MgZnF4 in I41/amd was studied in PET-OMat-S+D3(BJ) (machine-learned potential), where its volume equals 10 A^3/atom.

Within PBE, ScIn2GaO6 in R3, rhombohedral (biaxial ε∥ = -1.5%, (0001) plane) is found to have a volume of 12 A^3/atom.

Within PBE+rVV10L, Mo in Im-3m is found to have a DOS near EF (about ±0.2 eV) of 0.628 states/eV per atom and a ⟨vF⟩ of 7.877 10⁵ m/s.

Cs2Co2O3 in Pnma was studied in PBE+U, where its maximum site-projected spin moment equals 2.500 Bohr magnetons.

Within PBE+D3(BJ), HfVSSe3 in P3m1, trigonal is found to have a calculated Eg of 0.0 eV.

CaCH2O3Cl in C2/m (-1% biaxial strain in the (001) plane) was studied in PBE, where its volume equals 12 A^3/atom. Experiment gives unstrained CaCH2O3Cl (C2/m) a volume of 11.88 Å³/atom (diffraction).

Within PBE, GaIn5N6 in P3m1, trigonal (biaxial ε∥ = -1.5%, (11-20) plane) is found to have an out-of-plane strain normal to (11-20) of 1.343 %.

NiAuSn8 in C222, orthorhombic (biaxial ε∥ = +3%, (001) plane) was studied in PBEsol, where its volume equals 24 A^3/atom.

silica (SiO2) in P1, triclinic was studied in PET-MAD-S 1.6 (machine-learned potential), where its volume equals 17 A^3/atom. Experiment gives it a volume of 14.74 Å³/atom (diffraction).

Within PBE, rock-salt germanium selenide is found to have a density of 5.547 g/cm³, a mean nearest-neighbour (NN) spacing of 2.831 angstrom, an a-axis length of 5.662 angstrom and a ⟨dNN⟩ (Se site, 6-fold coordination) of 2.831 angstrom. As measured, it has a = 5.73 Å (high-temperature cubic B1). As measured, GeSe (orthorhombic, Pnma) has a density of 5.52 g/cm³.

Within PET-OMat-S (machine-learned potential), CdHfSi2O7 in C2 (-2.4% biaxial strain in the (100) plane) is found to have an E_strain of 9.585 meV atom⁻¹ and an average in-plane normal stress (+ tensile, − compressive) of -5.151 GPa.

Within SevenNet-0 (machine-learned potential), Ni2RhCo in Fm-3m is found to have an elastic tensor component C11 of 181.3 GPa, an elastic tensor component C12 of 217.3 GPa and an elastic tensor component C44 of 124.2 GPa.

Within PBE, Co in Fm-3m is found to have a DOS near EF (about ±0.2 eV) of 1.122 states/eV per atom, a ⟨vF⟩ of 3.805 10⁵ m/s, a spin polarisation in the vicinity of the Fermi level of -73.60 %, a maximum site-projected spin moment of 1.670 Bohr magnetons, a polarization-averaged intraband plasma energy of 7.584 eV and a direction-averaged ρλ of 4.433 10⁻¹⁶ Ω m². Experiment gives Co (P63/mmc) a plasma energy of 3.97 eV (Drude fit by eye to infrared optical constants) and a product of resistivity and mean free path of 12.2 10⁻¹⁶ Ω m² (film, by Fuchs' model, Fuchs-Sondheimer fit of resistivity against thickness). Experiment gives Co (cubic close-packed (fcc), nanocrystalline, Fm-3m) an ordered moment of 1.8 μB (film, 21.6 nm, for Co, 300 K, SQUID magnetometry).

Within HSE06@PBE, BaSi6N8 in Imm2, orthorhombic (biaxial ε∥ = -1%, (100) plane) is found to have a calculated Eg of 4.6 eV.

Within r²SCAN, strontium aluminum tantalate (Sr2AlTaO6) in P4/mmm, tetragonal (remark: doubtful) is found to have a conduction-band effective mass of 0.43 m_e.

Within LDA, Ti3W3Al2C4 in P-3m1, trigonal is found to have a volume of 12 A^3/atom.

Within MACE-MPA-0 (machine-learned potential), AgGaSeTe in Fmmm, orthorhombic is found to have a heat of formation of -0.2 eV/atom.

Ca3Ru2 in P4_132, cubic was studied in SevenNet-l3i5 (machine-learned potential) (remark: without LO-TO splitting), where its maximum zone-center phonon frequency (no LO-TO splitting) equals 245 cm⁻¹.

ordered Hf0.5Ti0.5S2 in P-3m1, trigonal was studied in r²SCAN+D3(BJ), where its lowest zone-centre optic mode frequency (negative when imaginary) equals 32.09 cm⁻¹.

Within PBE, Zn2SeTe in P-6m2 (on the lattice of Fe2SeTe) (remark: doubtful) is found to have a mean nearest-neighbour (NN) spacing of 2.557 angstrom and a ⟨dNN⟩ (Zn site, 8-fold coordination) of 2.626 angstrom.

RuCoNi2Al5 in Pmm2, orthorhombic (at a pressure of 4 GPa) was studied in PBEsol, where its d_max from Ru to its first coordination shell equals 2.864 angstrom and its relative volume change equals -2.861 %.

zinc-blende TaN in F-43m was studied in PBEsol, where its calculated Eg equals 0.0 eV. Measurements on TaN (ε, hexagonal B35) find a band gap of 0 eV (a metal, no gap).

Within PBE+SOC, RhCu in P-6m2, hexagonal (using the NiCu cell parameters) is found to have a DOS near EF (about ±0.2 eV) of 1.198 states/eV per atom and a ⟨vF⟩ of 3.044 10⁵ m/s.

BVC2 in R3m, rhombohedral was studied in revPBE (remark: doubtful: it includes the strain energy of another functional's geometry), where its heat of formation equals 0.4 eV/atom.